Ge3 N5 Sc1 (space group P3m1, No. 156)
functional: r²SCAN
formation energy: -0.5 eV/atom

Al2 Mg1 Ni1 O6 (space group R-3, No. 148)
functional: r²SCAN
formation energy: -2.5 eV/atom

Al1 Na1 Pd2 (space group Fm-3m, No. 225)
functional: r²SCAN
formation energy: -0.5 eV/atom

Bi2 Ir1 Se5 (space group C2/m, No. 12)
functional: r2SCAN+rVV10
volumetric mass density: 8.16 g/cc
E_hull (compound itself excluded from the hull): 82 meV atom⁻¹
energy of cohesion: 3.62 eV/atom

LiSbO3 (space group Pnna)
functional: AFQMC on the volume (with the RPA's size correction)
AFQMC equilibrium volume: 10.81 Å^3/atom
AFQMC volume correction: -0.2 %
bulk modulus from auxiliary-field quantum Monte Carlo: 110 GPa
experimental value: volume = 10.78 Å³/atom (diffraction)

Fe2 H1 La1 O5 Sr1 (space group P4/mmm, No. 123)
functional: r2SCAN+U
G: 88 GPa
E: 221 GPa

Cr1 F7 Sn1 (space group P4/mbm, No. 127)
functional: r2SCAN+U+rVV10
formation energy: -2.7 eV/atom

Na7TaO6 (space group R3)
functional: r²SCAN
G: 15 GPa
E: 41 GPa